Computed values

At the r²SCAN level, GeHfCSn in R3m (at 3 GPa) shows a DOS within ~0.2 eV of E_F of 0.358 states/eV per atom and an average v_F of 7.748 10⁵ m/s. At the PBE0@PBE level, B1 zinc oxide (-1% biaxial strain parallel to (111)) shows a calculated bandgap of 3.21 eV. In experiments on unstrained ZnO (P63mc), the band gap is 3.2 eV (bulk). At the HSE06@PBE level, a two-dimensional (2D) nanosheet of ordered Sb₂Se₁.₅Te₁.₅ (strained +3% along both in-plane axes) shows a calculated bandgap of 0.44 eV. At the r²SCAN level, zirconium silicate (ZrSiO₄) in F4̄3m (remark: doubtful) shows a harmonic mean of the directional hole effective masses of 2.123 m_0. At the r²SCAN level, BST50 (BaSrTi₂O₆) in P4/mmm (with the lattice vectors of BaSrHf₂O₆) (remark: doubtful) shows an average electron effective mass of 0.71 m_0. According to LDA, SnNbS₂Se₂ in P3m1 (+1.6% biaxial strain parallel to (0001)) has a DOS within ~0.2 eV of E_F of 0.460 states/eV per atom. At the LDA level, BaIn4Sn3 in P4/mmm shows an atomic volume of 29.4 Å³ per atom. According to GGA-PBE, PbSrTiZrO6 in F-43m has a calculated minimum vertical band gap of 2.487 eV. At the GGA-PBEsol level, GaAlGd₂O₆ in Cm shows an average electron effective mass of 0.42 m_0. According to RPBE, ScInN2 in Cm (-1.2% uniaxial strain along [100]) has a calculated bandgap of 0.97 eV. According to GGA-PBE, ordered Ga₀.₅Al₀.₅Bi in P3m1 has a heat of formation of 0.05 eV per atom. At the PET-OMat-S (machine-learned potential) level, Mg2TiMnO6 in P4/mmm (remark: not the ground state) shows a lowest q = 0 optical phonon frequency ν_opt (minus sign if imaginary) of -236.3 1/cm. At the r²SCAN level, delafossite CuTaN2 in R-3m (-2.4% biaxial strain in the (0001) plane) shows an atomic volume of 12.0 Å³ per atom. Experiment gives unstrained CuTaN2 (R-3m) a volume of 12.38 Å³/atom (293 K, diffraction). At the GGA-PBEsol level, Pt₂CsTe₃ in R3̄m shows a harmonic mean of the directional hole effective masses of 0.608 m_0. At the r²SCAN level, AuAg2In2 in Aea2 (at 2 GPa) shows a lattice constant a of 7.437 Å, a b of 5.776 Å, a c of 9.684 Å, a mass density of 10.26 g cm⁻³, a ⟨d_NN⟩ of 2.762 Å and a minimum first-shell distance around Ag of 2.755 Å. At the GGA-PBEsol level, Y2WO6 in Ccce shows a calculated bandgap of 2.70 eV.